Calculated properties

Task: estimate the DFT-PBEsol result for V4CrW (P2/m).
Answer: volume 13 Å³/atom

Q: What does SevenNet-l3i5 (machine-learned potential) give for β-PbO<sub>2</sub>?
A: The volume is 15 Å³/atom.
When it is measured, the volume is 13.87 Å³/atom (diffraction).